Calculated properties

We ran r²SCAN on Cu3Au-type MnNi<sub>3</sub> (-0.8% biaxial strain in the (001) plane) and found that its mean atomic volume is 11.1 Å3/atom. As measured, unstrained MnNi3 (Pm-3m) has a volume of 11.60 Å³/atom (diffraction).
When In<sub>2</sub>Ga<sub>2</sub>PSbAs<sub>2</sub> [Pm] is calculated with PBEsol, the mean atomic volume is 26.1 Å3/atom.
We ran r²SCAN on Ti2Rh3Au [P2/m] and found that its mean atomic volume is 14.8 Å3/atom.
When Mg<sub>3</sub>Hf<sub>3</sub>NiPd<sub>5</sub> [Cmm2] is calculated with r²SCAN, the mean atomic volume is 17.1 Å3/atom.
When Rh<sub>10</sub>SnPb [C2/m] (+1% uniaxial strain along [100]) is calculated with PBEsol, the mean atomic volume is 14.7 Å3/atom.
When Ag<sub>5</sub>Sn [C2] (-2% biaxial strain in the (100) plane) is calculated with PBEsol, the mean atomic volume is 17.3 Å3/atom.
When NaAlS<sub>2</sub> [P-4m2] is calculated with WC, the mean atomic volume is 22.8 Å3/atom.
When BaAu2SiSe2Te2 [C2] is calculated with PBEsol, the mean atomic volume is 28.9 Å3/atom.
When ScSnTe [P4/nmm] (at 2 GPa) is calculated with PET-OMat-S (machine-learned potential), the mean atomic volume is 24.5 Å3/atom.
When LuScZnIn [I4/mmm] (+1.5% biaxial strain in the (110) plane) is calculated with HSE06, the mean atomic volume is 22.1 Å3/atom.
We ran PET-OMAD-S (machine-learned potential) on galena (PbS) [Fm-3m] (+1% biaxial strain in the (111) plane) and found that its mean atomic volume is 25.9 Å3/atom. In the lab, unstrained PbS (Fm-3m) shows a volume of 26.15 Å³/atom (diffraction).
When AlBAs<sub>2</sub> [R3m] (at 20 GPa) is calculated with PBEsol, the mean atomic volume is 15.3 Å3/atom.